PBEsol run on ZnNiBa2 (No. 160) finished: lowest optical phonon at the zone centre (negative if imaginary) = 41.31 cm⁻¹
HSE06+D3(BJ) run on Sn2Ta2S7Se (No. 156), +1.5% uniaxial strain along [11-20] finished: density of states within about 0.4 eV of the Fermi level = 0.240 states/eV per atom, energy relative to the unstrained cell = 1.949 meV/atom, uniaxial stress, positive in tension = 2.048 GPa
r2SCANh run on Na2YAgI2Br4 (P1) (remark: doubtful: it includes the strain energy of another functional's geometry) finished: energy of mixing from Na2YAgI6 and Na2YAgBr6 in the R3 structure = 1.208 meV/atom
HSE06 run on AuNa2H5 (No. 107) finished: calculated smallest direct gap = 2.751 eV
r2SCAN run on Sn4SiGe3 (No. 8), -0.5% uniaxial strain along [001] finished: lattice constant a = 16.02 Å, lattice constant b = 4.306 Å, lattice constant c = 7.395 Å, density = 5.292 g/cm³, mean distance to the nearest neighbour = 2.537 Å, shortest distance from Sn to its first shell of neighbours = 2.608 Å
B3LYP run on Al2In3P2As3 (No. 160), -0.5% biaxial strain in the (0001) plane finished: calculated smallest direct gap = 1.230 eV, energy relative to the unstrained cell = 0.554 meV/atom, mean in-plane stress, positive in tension = -0.692 GPa
MACE-MPA-0 (machine-learned potential) run on Ta2GaAlCa2O10 (No. 5) finished: highest zone-centre vibration of the computed cell = 890.7 cm⁻¹
r2SCAN run on NbTiSi2 (No. 71) finished: formation energy = -0.46 eV per atom
rigid-ion Morse (force field) run on ZrGeO4 (Cmmm), -0.8% biaxial strain in the (010) plane finished: volume = 10.9 Å³ per atom; vs experiment: unstrained ZrGeO4 (I41/a): volume = 10.41 Å³/atom (diffraction)
HISS run on TiNi martensite, -1% uniaxial strain along [100] finished: calculated band gap = 0.00 eV; vs experiment: unstrained TiNi (martensite, P21/m): band gap = 0 eV (metallic, no gap)
PBEsol run on InZn3Rh4V4 (No. 107) finished: volume = 13.9 Å³ per atom
PBEsol run on AlYO2S (No. 99) finished: calculated band gap = 3.41 eV
HSEsol run on AuKS3 (No. 15) finished: calculated smallest direct gap = 2.919 eV
PBEsol run on Ca4ZnAl (P4/mmm) finished: resistivity times mean free path, ρλ (along c) = 14.71 10⁻¹⁶ Ω m²
TASK run on RhKS2 (No. 166) finished: electron effective mass = 0.57 electron masses
HSE06 run on Cs3TaTe2Po2 (Fmm2) finished: density = 5.064 g/cm³, mean distance to the nearest neighbour = 3.082 Å, lattice constant a = 11.84 Å, lattice constant b = 14.51 Å, lattice constant c = 9.565 Å, mean distance from the Te site to its first shell of neighbours = 2.596 Å
r2SCAN run on Ga4N3As (P3m1), -3% uniaxial strain along [1-100] finished: mean transverse strain = 0.841 %
LDA run on Fe2GaB2 (Cmmm) finished: density of states within about 0.2 eV of the Fermi level = 0.598 states/eV per atom, spin polarisation near the Fermi level = -12.58 %, largest spin moment on one atom = 1.182 μB
OFR2 run on ZnNb5 (No. 189) finished: volume = 17.4 Å³ per atom
vdW-DF2 run on SrHfV2O8 (C2/m), -0.75% uniaxial strain along [001] finished: volume = 16.2 Å³ per atom
r2SCAN run on Zr2WN3 (C2/m) finished: density of states within about 0.4 eV of the Fermi level = 0.360 states/eV per atom, highest zone-centre vibration of the computed cell = 598.3 cm⁻¹
HISS run on Ti3Mo2 (R-3m), +2% biaxial strain in the (0001) plane finished: calculated band gap = 0.00 eV
rMS-RPBEl run on Zn3Hf (No. 194) (remark: doubtful: it includes the strain energy of another functional's geometry) finished: formation energy = -0.21 eV per atom
SevenNet-0 (machine-learned potential) run on Ga3NiY3Si2 (No. 189) finished: elastic constant C44 = 37.71 GPa, Poisson's ratio (Hill average) = 0.356, longitudinal speed of sound in a polycrystal = 4.475 km/s, transverse speed of sound in a polycrystal = 2.116 km/s, elastic Debye temperature = 266.0 K